DFT results

GaAlN₂ [P4/mmm], under 6 GPa pressure by PBEsol (remark: without LO-TO splitting) -> highest-frequency Γ mode without LO–TO splitting 664 cm-1
TiAl₃ (titanium trialuminide) [Pmmm] by EAM (force field) (remark: doubtful: it relaxed to a cell whose proportions differ from the given one's by over 8%; without LO-TO splitting) -> highest-frequency Γ mode without LO–TO splitting 285 cm-1
B1 indium nitride, +3% uniaxial deformation along [110], cell otherwise fixed by optB88-vdW (remark: without LO-TO splitting) -> highest-frequency Γ mode without LO–TO splitting 272 cm-1 [experiment: InN (F-43m): highest zone-centre phonon 457 cm⁻¹ (film, Raman scattering)]
CsRbH₄N₂ [Pm] by PBEsol (remark: without LO-TO splitting) -> highest-frequency Γ mode without LO–TO splitting 3347 cm-1
WH (tungsten monohydride) [P6₃/mmc], -1.5% (0001) biaxial strain by LDA (remark: without LO-TO splitting) -> highest-frequency Γ mode without LO–TO splitting 1095 cm-1
In₃AlPSb₃ [Amm2] by PBEsol (remark: without LO-TO splitting) -> highest-frequency Γ mode without LO–TO splitting 321 cm-1
NaCdPS4 [I-4] by r2SCAN (remark: without LO-TO splitting) -> highest-frequency Γ mode without LO–TO splitting 544 cm-1
SnGeSeTe [P21/m], -1% uniaxial strain along [010] by LDA (remark: without LO-TO splitting) -> highest-frequency Γ mode without LO–TO splitting 205 cm-1
SrMg₂H₆ [P4/mmm], under 8 GPa pressure by optB86b-vdW (remark: without LO-TO splitting) -> highest-frequency Γ mode without LO–TO splitting 2111 cm-1
RbRhS₂ [P-3m1] by r2SCAN (remark: without LO-TO splitting) -> highest-frequency Γ mode without LO–TO splitting 326 cm-1
Sr₃Ag₂Mg₂P₄ [P-3m1], +2% (10-10) biaxial strain by r2SCAN (remark: without LO-TO splitting) -> highest-frequency Γ mode without LO–TO splitting 334 cm-1
Ca₂InGaN₂ [P4mm], under 3 GPa pressure by HSE06 (remark: without LO-TO splitting) -> highest-frequency Γ mode without LO–TO splitting 736 cm-1
orthorhombic copper germanium selenide, +1% biaxial strain in (010), no Poisson relaxation by PET-OMat-S (machine-learned potential) (remark: without LO-TO splitting) -> highest-frequency Γ mode without LO–TO splitting 246 cm-1
4H hexagonal silver, -1% (0001) biaxial strain by r2SCAN (remark: without LO-TO splitting) -> highest-frequency Γ mode without LO–TO splitting 168 cm-1
LaAgO3 [Ama2] by HSE06 (remark: without LO-TO splitting) -> highest-frequency Γ mode without LO–TO splitting 636 cm-1
RhIn₂ [Fm-3m], in the unit cell of AuIn₂ by r2SCAN (remark: without LO-TO splitting) -> highest-frequency Γ mode without LO–TO splitting 113 cm-1